PBEsol predicts that Cd5Hg2Te7 (R3m) has a formation energy of -0.31 eV per atom.

HSE06+D3 predicts that skippenite (Bi2Se2Te) ((11-20)-plane biaxial strain: +4.5%) has a lattice constant c of 31.41 Å, a density of 7.040 g/cm³, a mean distance to the nearest neighbour of 2.926 Å, a shortest distance from Bi to its first shell of neighbours of 2.847 Å, a longest distance from Bi to its first shell of neighbours of 3.255 Å and a strain normal to the (11-20) plane of -1.742 %. In the lab, unstrained Bi2Se2Te (skippenite, R-3m) shows a = 4.183, c = 29.12 Å. In the lab, unstrained Bi2Se2Te (tetradymite structure, R-3m) shows a density of 7.94 g/cm³ (from X-ray cell).

HSE06 gives InLi2KF6 (R-3) a calculated band gap of 7.75 eV.

PBEsol gives PbTiBa2O6 (P4/mmm) a volume of 14.1 Å³ per atom.

PBEsol gives Pb4S2SeTe (R3m) (R3m ordered phase, 10% dissimilar pairs) (remark: doubtful: the gap is so narrow that the bands may be inverted) a mean electron effective mass of 0.14 electron masses.

r²SCAN predicts that Rh3PtCo4 (R3m) (at 5 GPa) has a lattice constant a of 2.624 Å, a lattice constant c of 50.36 Å, a density of 12.27 g/cm³, a mean distance to the nearest neighbour of 2.505 Å, a shortest distance from Pt to its first shell of neighbours of 2.624 Å and a longest distance from Pt to its first shell of neighbours of 2.814 Å.

HSE06 predicts that La3NdTe4Cl4 (Pmm2) has a net magnetic moment of 0.25 μB per atom.

vdW-DF-C09 predicts that Ir2CuAl (P4/mmm) has a bulk modulus of 260 GPa.

PBEsol gives Zn3Au4Mn (I4/mmm) a formation energy of -0.17 eV per atom.

HSE12 gives Ti2RuGe2 (P4/mbm) a volume of 15.2 Å³ per atom.

HSEsol+SOC predicts that C4H4AlI3N2 (P-1) (on the lattice of C4H4GaI3N2) has a calculated smallest direct gap of 3.015 eV.

revTPSS gives PbAsSe (Pnna) a calculated band gap of 0.00 eV.

r2SCAN-L gives TaLi7O6 (R3) (+1% (10-10) biaxial strain, out-of-plane dimension fixed) a hole mass (harmonic mean over directions) of 1.287 m_e.

PBEsol gives alpha-manganese(II) sulfate a hole mass (harmonic mean over directions) of 1.234 m_e and a largest spin moment on one atom of 4.520 μB. Measurements on it find an ordered moment of 4.8 μB (for Mn, 4.2 K, neutron powder diffraction).

PBEsol predicts that MgCaRb2Sb2 (P-4m2) (remark: doubtful) has a hole mass (harmonic mean over directions) of 0.814 m_e.

r²SCAN gives BaCrS2 (P4/nmm) (+3% biaxial strain in the (001) plane) a density of states within about 0.2 eV of the Fermi level of 0.168 states/eV per atom, a spin polarisation near the Fermi level of 100 % and a largest spin moment on one atom of 3.336 μB.

LDA predicts that CdFe3 (Pm-3n) has a net magnetic moment of 1.80 μB per atom.

PBEsol gives Sn3In3Ni4 (P2/c) a density of states within about 0.4 eV of the Fermi level of 0.411 states/eV per atom.

LDA gives TaW2S4Se2 (Cm) (remark: doubtful: it includes the strain energy of another functional's geometry) a formation energy of -0.97 eV per atom.

SevenNet-l3i5 (machine-learned potential) predicts that Cu2CoAl3 (P4/mmm) (remark: doubtful: it relaxed to a cell whose proportions differ from the given one's by over 8%) has an elastic constant C44 of 49.50 GPa, a Poisson's ratio (Hill average) of 0.379, a longitudinal speed of sound in a polycrystal of 5.679 km/s, a transverse speed of sound in a polycrystal of 2.509 km/s and an elastic Debye temperature of 358.5 K.

MACE-MPA-0 (machine-learned potential) predicts that Fe2Ni5Mn (I4/mmm) ((001)-plane biaxial strain: -3%) has a volume of 11.1 Å³ per atom.

HSE06 gives SnZnCuAgTe4 (C2) a calculated band gap of 0.45 eV.

r²SCAN gives AlGaNi2Sr (I-4m2) a density of 5.678 g/cm³, a mean distance to the nearest neighbour of 2.602 Å, a lattice constant a of 4.109 Å, a lattice constant c of 10.45 Å and a mean distance from the Ni site to its 5 nearest neighbours of 2.472 Å.

HISS+SOC gives ZrHfCd2N4 (P2/m) (remark: doubtful) a mean electron effective mass of 0.76 electron masses.

r²SCAN predicts that Ba2La2Cu2Se3S3 (Pm) (+4.5% biaxial strain in the (001) plane, other dimensions held) (remark: doubtful) has a hole mass (harmonic mean over directions) of 2.425 m_e.

mBEEF predicts that Hf2InN (P63/mmc) has a volume of 16.3 Å³ per atom.

HSE06 gives Al2Pd2La (P4/nmm) a volume of 19.7 Å³ per atom.

PBEsol+DMFT gives AgCo2 (I4/mcm) a calculated band gap of 0.00 eV.

LDA gives HfAu3NaTe4 (P-43m) (remark: doubtful: it includes the strain energy of another functional's geometry) a formation energy of -0.40 eV per atom.

MACE-MPA-0 (machine-learned potential) gives Al3S4 (Fd-3m) a shear modulus (Hill average) of 34.26 GPa, a Young's modulus (Hill average) of 89.76 GPa, an energy relative to the C2/m structure of -31.13 meV/atom, a Poisson's ratio (Hill average) of 0.310, a longitudinal speed of sound in a polycrystal of 6.777 km/s and a transverse speed of sound in a polycrystal of 3.556 km/s.

OFR2 predicts that ZnPd2Y (Pmma) has a density of states within about 0.2 eV of the Fermi level of 0.463 states/eV per atom.

r²SCAN predicts that Te2SeSO8 (Cm) (under uniaxial strain of -2.4% in the [100] direction) has a hole mass (harmonic mean over directions) of 3.340 m_e, an energy relative to the unstrained cell of 3.014 meV/atom and a uniaxial stress, positive in tension of -2.329 GPa.